With r2SCAN, we obtain for Zn3O2 (#132) a total magnetic moment per atom of 0.00 μB per atom. With r2SCAN+rVV10, we obtain for the Mn3VTe4(30-31) surface (#194) a γ_surf of 0.73 J m⁻². With r2SCAN, we obtain for CuScS2 (#156) an average voltage vs. Li down to 0.05 V of 0.91 V, a lithium storage capacity with a lower cutoff voltage of 0.05 V of 621 mAh/g and a volume change on Li uptake down to 0.05 V of 73 %. As measured, BaBe2(BO3)F3 (P63) has a volume of 11.75 Å³/atom (153 K, diffraction). Calculations on BaBe2(BO3)F3 (#173) with r2SCAN+rVV10 yield a volume per atom of 11.5 Å³/atom. Calculations on Er2Al3N5 (#29) with r2SCAN yield a volume per atom of 12.2 Å³/atom. Calculations on Ba3Zn3N4 (#59) with r2SCAN yield a formation enthalpy of -0.47 eV/atom. With r2SCAN+rVV10, we obtain for TiWO5 (P-1) a volume per atom of 11.3 Å³/atom. Calculations on Ba3SrO3 (Pmmn) with r2SCAN yield a calculated band gap E_g of 0.00 eV. Calculations on PtSiO4 (#88) with r2SCAN yield a formation enthalpy of -1.72 eV/atom. Calculations on Ca2C3 (#12) with r2SCAN yield a volume per atom of 14.6 Å³/atom. Calculations on Mn3CuPo4 (P4/nmm) with r2SCAN with spin-orbit coupling, self-consistent yield a magnetic anisotropy constant K (r²SCAN, self-consistent) of 4.29 MJ/m³ and a MAE per magnetic atom (r2SCAN, self-consistent) of 2.202 meV. With r2SCAN, we obtain for Ca2Si (Fm-3m) a total magnetic moment per atom of 0.00 μB per atom.